First-principles data

Compound  Space group  System  Theory  Remark  Result  lab value
Hf$_3$V$_3$C$_5$N  P4/mmm  -  mTASK  doubtful  net magnetization 0.24 μB/atom  -
TiMoSe3Te  P3m1  -  rev-vdW-DF2  -  C33 47.52 GPa; C44 8.91 GPa; Poisson's ratio (Voigt–Reuss–Hill average) 0.278  -
Nb$_3$W  Pm$\bar{3}$n  -  DFT (PBEsol)  -  calculated energy band gap 0.00 eV  -
Na$_2$AlH$_5$  P4/mmm  -  DFT (r2SCAN)  -  volume per atom 11.9 Å^3/atom  -
ZrSnTe$_4$  P3m1  -  r2SCAN+D3(BJ)  without LO-TO splitting  top zone-centre optical mode 211 cm-1  -
Ti2N  P-3m1  +1.2% shear strain between [11-20] and [1-100]  DFT (r2SCAN)  -  average DOS within approximately ±0.2 eV of the Fermi level 0.953 states/eV per atom; average v$_F$ 2.324 10⁵ m/s; E$_{strain}$ 0.869 meV atom⁻¹; shearing stress 1.909 GPa  -
HP-Bi2O3  P31c  -  DFT (PBEsol)  without LO-TO splitting  top zone-centre optical mode 539 cm-1  -
Al$_2$Cu  C2/m  -  hybrid DFT (HSE06)  -  average DOS within approximately ±0.2 eV of the Fermi level 0.258 states/eV per atom  -
ordered CsAuZnTe$_{1.5}$Se$_{0.5}$  Cm  -  hybrid DFT (HSE06)  -  mass per unit volume 6.009 g/cm3; mean nearest-neighbor separation 2.788 Å; lattice parameter a 14.60 Å; cell parameter along the b axis 6.690 Å; cell length c 7.093 Å; ∠(a, c) of the conventional cell 92.72 degrees  -
WB2  Pmmn  -  BEEF-vdW  -  calculated energy band gap 0.00 eV  WB2 (P63/mmc): band gap 0 eV (metallic, no gap)
Si2Se3O  C2  -  AM05  -  volume per atom 23.9 Å^3/atom  -
Rb$_2$LiBi  Cmcm  +1% equibiaxial strain in (001)  vdW-DF-C09  -  volume per atom 40.2 Å^3/atom  -